* ordered Ba0.5Ca0.5FCl (R-3m, rhombohedral): DFT-PBE density 3.189 g/cc, average nearest-neighbor distance 2.749 Å, unit-cell parameter a 4.180 Å, c-axis length 29.56 Å, mean distance d_avg of the 6 nearest atoms from the Ca site 2.515 Å
* wurtzite GaP (P63mc): DFT-PBE (remark: without LO-TO splitting) highest Γ-point phonon frequency 354 cm-1; vs measured: GaP (zincblende, F-43m): highest zone-centre phonon 365 cm⁻¹ (quoted experimental phonon frequency)
* ordered Hf0.5Zr0.5O2 (Pc, monoclinic): DFT-PBEsol ΔE_f -3.6 eV per atom
* La5Sn3 (P63/mcm): DFT-r2SCAN ΔE_f -0.8 eV per atom